Calculated properties

With r²SCAN, we obtain for CoNi3Al3Si [R3] a net spin moment of 0.00 μB/atom. With r²SCAN+U ΔSCF, scaled to measurement, we obtain for cubic CaF<sub>2</sub> [No. 225] a predicted lowest 4f → 5d excitation energy of Eu²⁺ of 2.97 eV. Calculations on hexagonal Sc<sub>4</sub>Mg<sub>3</sub>Zr<sub>2</sub>Cd<sub>3</sub> [No. 189] with the learned potential PET-MAD, at its own relaxed structure and not DFT's yield a V (MLIP-relaxed) of 22.92 Å³/atom, a formation energy after relaxation with a machine-learned potential only of 0.002 eV per atom and an energy above hull (E<sub>hull</sub>) from relaxation with only a machine learning interatomic potential of 185 meV atom⁻¹. Calculations on ideal beta-cristobalite GeO<sub>2</sub> with HSE yield a net spin moment of 0.00 μB/atom. With r²SCAN, we obtain for the (112) surface plane of tetragonal YPd<sub>2</sub>Ge<sub>2</sub> [No. 139] a surface energy per unit area of 1.24 J m-2. Calculations on orthorhombic Rb<sub>2</sub>LiRhBr<sub>6</sub> [No. 58] with r²SCAN+rVV10 yield a volumetric mass density of 4.43 g/cm³, an energy relative to the most stable decomposition products of -15 meV atom⁻¹ and a cohesion energy of 3.20 eV per atom. With r²SCAN, we obtain for hexagonal Na<sub>2</sub>CdSn [No. 194] a volumetric mass density of 4.23 g/cm³, an energy relative to the most stable decomposition products of -58 meV atom⁻¹, a cohesion energy of 1.90 eV per atom and a N(E<sub>F</sub>) of 0.06 per eV per atom. Calculations on monoclinic MnO(OH)<sub>2</sub> [No. 8] with r²SCAN+U yield an average volume per atom of 8.2 Å³/atom. Calculations on tetragonal Y<sub>3</sub>MgH<sub>5</sub> [No. 129] with GGA-PBE yield a net spin moment of 0.00 μB/atom. Calculations on KMn2AsS [Cmcm] with HSE yield a calculated smallest direct gap of 2.21 eV. With HSE, we obtain for rhombohedral Ba<sub>2</sub>Si<sub>5</sub>N<sub>8</sub> [No. 160] a calculated smallest direct gap of 3.51 eV. Experiment gives Ba2Si5N8 (orthorhombic, Pmn21) a band gap of 4.43 eV (powder, diffuse reflection spectroscopy). Calculations on hexagonal TlMnRhSe<sub>3</sub> [No. 186] with r²SCAN yield a stabilization energy of the most stable spin configuration found, collinear or not, relative to the trial's own configuration of 19.5 meV per magnetic atom, an energy lowering due to spin noncollinearity with the structure frozen of 16.7 meV per magnetic atom, an angle between moments on the nearest non-collinearly aligned neighbours of 120 °, an energy gain of noncollinear order over the lowest collinear state of 15.5 meV per magnetic atom, an energy gain of noncoplanar order over the lowest coplanar or collinear state of 0.0 meV per magnetic atom and a stabilisation of the most favourable collinear or non-collinear magnetic structure with respect to FM of 151 meV per magnetic atom. With r²SCAN+rVV10, we obtain for monoclinic K<sub>2</sub>Ta<sub>3</sub>Cl<sub>9</sub> [No. 12] a volumetric mass density of 4.52 g/cm³, an energy relative to the most stable decomposition products of -38 meV atom⁻¹ and a cohesion energy of 4.57 eV per atom. Calculations on cubic Sb<sub>2</sub>Se<sub>3</sub> [No. 220] with r²SCAN yield a volumetric mass density of 4.49 g/cm³, an energy relative to the most stable decomposition products of 80 meV atom⁻¹ and a cohesion energy of 2.74 eV per atom. Experiment gives Sb2Se3 (Pnma) a cohesive energy of 2.82 eV per atom (heats of formation). Experiment gives Sb2Se3 (orthorhombic, Pnma) a density of 5.81 g/cm³ (298 K). With r²SCAN+rVV10, we obtain for orthorhombic NbO<sub>2</sub>Cl [No. 62] a rigidity modulus of 25 GPa and a Young modulus of 61 GPa. With r²SCAN+U+rVV10, we obtain for trigonal MgTiSeCl<sub>3</sub> [No. 156] an E<sub>f</sub> of -1.81 eV per atom. Calculations on Cs2Cu2TiS4 [P42/mcm] with GGA-PBE yield a volumetric mass density of 4.14 g/cm³ and a cohesion energy of 3.97 eV per atom. With r²SCAN, we obtain for monoclinic Lu<sub>2</sub>ZrS<sub>4</sub> [No. 10] an average volume per atom of 21.1 Å³/atom. Calculations on triclinic Rb<sub>2</sub>PdAu<sub>2</sub>(CN)<sub>4</sub> [No. 2] with r²SCANh yield a calculated energy band gap of 2.96 eV. With r²SCAN+D4, we obtain for Zr3Rh2IrBi3 [Cc] a net spin moment of 0.00 μB/atom. With r²SCAN, we obtain for monoclinic MnO(OH) [No. 8] a net spin moment of 0.00 μB/atom. Calculations on orthorhombic U<sub>2</sub>O<sub>2</sub>Cl<sub>5</sub> [No. 63] with r²SCAN yield a net spin moment of 0.33 μB/atom. With r²SCAN+rVV10, we obtain for hexagonal NiMn<sub>2</sub>S<sub>3</sub> [No. 193] a current spin polarization along the optimal direction of 0.0 %, a max. AM spin splitting of 0.00 eV, a mean altermagnetic spin-splitting energy ⟨ΔE⟩ of 0.000 eV and an energy by which the lowest altermagnetic ordering is favored over its best non-AM competitor of -12.4 meV per magnetic atom. With r²SCAN, we obtain for monoclinic Ag<sub>3</sub>VO<sub>4</sub> [No. 15] a volumetric mass density of 6.30 g/cm³, an energy relative to the most stable decomposition products of -49 meV atom⁻¹ and a cohesion energy of 4.34 eV per atom. Calculations on tetragonal Zr<sub>5</sub>TiAl<sub>2</sub> [No. 139] with r²SCAN yield a volumetric mass density of 5.72 g/cm³, an energy relative to the most stable decomposition products of 25 meV atom⁻¹, a cohesion energy of 5.32 eV per atom and a N(E<sub>F</sub>) of 0.70 per eV per atom. Calculations on tetragonal Pd<sub>2</sub>InBi [No. 123] with r²SCAN yield a volumetric mass density of 11.41 g/cm³, a cohesion energy of 3.58 eV per atom and a N(E<sub>F</sub>) of 0.39 per eV per atom. With rev-vdW-DF2, we obtain for monoclinic Pt<sub>3</sub>TeBr<sub>4</sub>Cl<sub>2</sub> [No. 6] a net spin moment of 0.00 μB/atom. Calculations on trigonal BaInPbH [No. 156] with r²SCAN yield an average volume per atom of 27.7 Å³/atom. Calculations on cubic TiO<sub>2</sub> [No. 229] with r²SCAN+U yield a volumetric mass density of 1.54 g/cm³ and an energy relative to the most stable decomposition products of 158 meV atom⁻¹. As measured, TiO2 (tetragonal) has a density of 4.25 g/cm³ (theoretical (fully dense)). With r²SCAN, we obtain for orthorhombic LiTaO<sub>3</sub> [No. 62] a volumetric mass density of 7.73 g/cm³, an energy relative to the most stable decomposition products of 111 meV atom⁻¹ and a cohesion energy of 6.45 eV per atom. As measured, LiTaO3 (trigonal, R3c) has a density of 7.45 g/cm³ (single crystal, 298 K). With r²SCAN, we obtain for tetragonal Na<sub>2</sub>MnSiSe<sub>4</sub> [No. 82] an E<sub>f</sub> of -0.98 eV per atom. With GGA-PBE, we obtain for LiYFeH6 [F-43m] a net spin moment of 0.00 μB/atom.